Calculated properties

r2SCAN+rVV10 predicts that TeSe2 (space group C2) has a cell volume per atom of 28.8 A^3/atom.
r2SCAN+rVV10 predicts that Ge₃Nb₈SiTe₁₆ (space group P1̄) has a cell volume per atom of 26.4 A^3/atom.
r2SCAN+rVV10 predicts that indium orthoarsenate (space group Pnma) (NM calculation) has a cell volume per atom of 13.2 A^3/atom.
r2SCAN meta-GGA gives Li₄Cu₂SbAsS₈ (space group P4̄) a cell volume per atom of 20.2 A^3/atom.
r2SCAN+rVV10 predicts that Cs₃TeF (space group Pm3̄m) has a cell volume per atom of 38.5 A^3/atom.
r2SCAN+rVV10 predicts that Sr₃IrO₆ (space group Pa3̄) has a cell volume per atom of 15.1 A^3/atom.
r2SCAN+rVV10 gives Ag₅Bi₄Se₄S₅ (space group I4/mmm) a cell volume per atom of 22.6 A^3/atom.
r2SCAN+rVV10 gives V₂Mo₂O₁₁ (space group C2/m) a cell volume per atom of 13.2 A^3/atom.
r2SCAN meta-GGA predicts that Mg₆Hg₂Ti₄O₇ (space group P3̄m1) has a cell volume per atom of 11.8 A^3/atom.
r2SCAN+U gives CsNi₃FeO₈ (space group R3̄m) a cell volume per atom of 15.6 A^3/atom.
r2SCAN meta-GGA gives Hf₄Zr₂TiN₈ (space group I4/mmm) a cell volume per atom of 12.0 A^3/atom.
HSE06 hybrid DFT predicts that Zn8P2SeS3Br2 (space group P1) has a cell volume per atom of 22.3 A^3/atom.
r2SCAN+U+rVV10 predicts that Rb₂Cu₃O₄ (space group R3̄m) has a cell volume per atom of 16.2 A^3/atom.
r2SCAN+rVV10 predicts that NbVO₅ (space group Pnma) has a cell volume per atom of 13.9 A^3/atom.
r2SCAN+U predicts that Bi2Mg16O19 (space group Aem2) has a cell volume per atom of 10.4 A^3/atom.
r2SCAN meta-GGA gives Rb₂GdScO₄ (space group P2/c) a cell volume per atom of 16.1 A^3/atom.
r2SCAN+U gives Ca₃Mg₂₁Mn₄O₃₂ (space group Cmmm) a cell volume per atom of 10.3 A^3/atom.
HSE06 hybrid DFT gives rubidium tetraselenotungstate (space group Pnma) a cell volume per atom of 35.6 A^3/atom.
r2SCAN meta-GGA predicts that SmPtAl (space group Pnma) has a cell volume per atom of 20.3 A^3/atom.
r2SCAN meta-GGA predicts that fluorite-type PtGa₂ (space group Fm3̄m) has a cell volume per atom of 17.4 A^3/atom. In the lab, it shows a volume of 17.21 Å³/atom (diffraction).
r2SCAN meta-GGA gives Sc3Zr2Sn3 (space group P63/mcm) a cell volume per atom of 23.3 A^3/atom.
r2SCAN+rVV10 gives Zn₃In₆P₈ (space group I4̄m2) a cell volume per atom of 23.2 A^3/atom.
r2SCAN meta-GGA predicts that CaLaLuO₂F₄ (space group P3m1) has a cell volume per atom of 13.8 A^3/atom.
PBE0 gives β-HfB₂O₅ a cell volume per atom of 8.5 A^3/atom.